Simulation summary

tetragonal Co4FePt3 in I4/mmm, #139; DFT (PBEsol); density of states at the Fermi level 1.150 states/eV per atom; largest spin moment on one atom 2.888 μB
orthorhombic Ta3NbC4 in Pmmm, #47; revTPSS (remark: doubtful); density of states within about 0.2 eV of the Fermi level 0.310 states/eV per atom
tetragonal LaCo2Ge2 in I4/mmm, #139, at p = 8 GPa; revPBE (remark: doubtful: the average over energy may be far from the value at the Fermi level itself, and can even change the other way); density of states within about 0.2 eV of the Fermi level 0.724 states/eV per atom
gamma-gallium monoselenide in R3m, #160; r2SCAN+D3(BJ); volume 24.5 Å³ per atom; vs measured: GaSe (P63/mmc): volume = 24.24 Å³/atom (diffraction)
rhombohedral YIn3N4 in R-3m, #166; MACE-MPA-0 (machine-learned potential) (remark: without LO-TO splitting); highest zone-center phonon 495 cm⁻¹
rhombohedral PbSnBr4 in R-3m, #166; rVV10; calculated smallest direct gap 2.024 eV
tetragonal CaSrSn2O6 in P4/mmm, #123; DFT (PBE); electron effective mass 0.19 electron masses
rutile MgF2 in P42/mnm, -1.6% biaxial strain in the (001) plane; DFT (PBE) (remark: without LO-TO splitting); highest zone-center phonon 513 cm⁻¹; vs measured: unstrained MgF2 (P42/mnm): highest zone-centre phonon = 515 cm⁻¹ (polarized Raman scattering at room temperature)
SnGeSi8C10 in R3m; PET-MAD-S 1.6 (machine-learned potential); lowest optical phonon at the zone centre (negative if imaginary) 62.80 cm⁻¹
cubic LiBaBiTeO6 in F-43m, #216; r2SCAN meta-GGA; electron effective mass 0.32 electron masses
trigonal PbCdSnH2 in P3m1, #156; r2SCAN meta-GGA; formation energy 0.28 eV per atom
MgO in P63/mmc; PET-OMat-S (machine-learned potential) (remark: doubtful: it relaxed to a cell whose proportions differ from the given one's by over 8%); volume 20.1 Å³ per atom; vs measured: MgO (Fm-3m): volume = 9.44 Å³/atom (diffraction)